Simulation summary

[HSE] TaSbO₄ [Pnna]: calculated direct gap Eg^dir = 4.19 eV, calculated band-gap energy (incl. SOC) = 4.13 eV, calculated min. direct gap (incl. SOC) = 4.14 eV; vs observed: TaSbO4 (phase not stated): band gap 3.7 eV (powder); TaSbO4 (Pna21): band gap 3.7 eV (powder, diffuse reflectance)
[HSE] plutonium titanium chloride PuTiCl₆ [C2/m]: calculated direct gap Eg^dir = 2.63 eV